Calculated properties

ordered Cd0.6Mg0.4Se0.2Te0.8 (space group #119) | PBEsol+U | theoretical min. direct gap 0.950 eV
LiNb3O8 (space group C2/c) | r2SCAN+D3(BJ) | electron effective mass m* 1.56 m0
ordered Ga0.75Al0.25P0.5As0.5 (space group #25), at 1.5 GPa | DD-r2SCANH | theoretical min. direct gap 2.264 eV
Ga2S3 (space group #36) | r2SCAN+D3(BJ)-ATM | volume per atom 20 Å3/atom [expt.: Ga2S3 (Cc): volume = 21.34 Å³/atom (294 K, diffraction)]
SrIrRhO6 (space group P312) | MACE-MPA-0 (machine-learned potential) | softest optical mode frequency at q = 0 (negative if unstable) 93.68 cm⁻¹
AlGaInP3 (space group #25) | GFN1-xTB (tight binding) | Debye temperature from elastic wave velocities 351.7 K
ordered In0.5Ga0.5SeI (space group #8), -1.5% biaxial strain in the (010) plane | PET-OMat-S+D3(BJ) (machine-learned potential) | softest optical mode frequency at q = 0 (negative if unstable) 22.37 cm⁻¹
ordered Hf0.5Zr1.5In (space group #164) | GGA-PBEsol | volume per atom 21 Å3/atom
Sn2V5Ti (space group #115) | GGA-PBEsol | volume per atom 15 Å3/atom
Sn2ReTiS8 (space group #12) | PET-MAD-S 1.6 (machine-learned potential) (remark: without LO-TO splitting) | maximum zone-center phonon frequency (no LO-TO splitting) 386 cm⁻¹
AuNbTa2 (space group #123) | GGA-PBEsol (remark: without LO-TO splitting) | maximum zone-center phonon frequency (no LO-TO splitting) 231 cm⁻¹
PbSr4Te4Se (space group #8) | r²SCAN | enthalpy of formation -1.8 eV/atom
BiTi2Sc2Sb (space group #107) | r2SCAN+rVV10 | average DOS within approximately ±0.2 eV of the Fermi level 1.077 states/eV per atom
Al4Ti2Hf (space group #139) | GGA-PBEsol | volume per atom 17 Å3/atom
CuWTi (space group #129), +3.6% biaxial strain in the (110) plane, other dimensions held | LAK | average DOS within approximately ±0.2 eV of the Fermi level 0.505 states/eV per atom
SnIn6ZnN8 (space group #111) | GGA-PBEsol | GH 54.01 GPa | Hill-averaged Young's modulus 143.2 GPa | C11 178.6 GPa | C12 118.3 GPa | C13 116.5 GPa | C33 170.0 GPa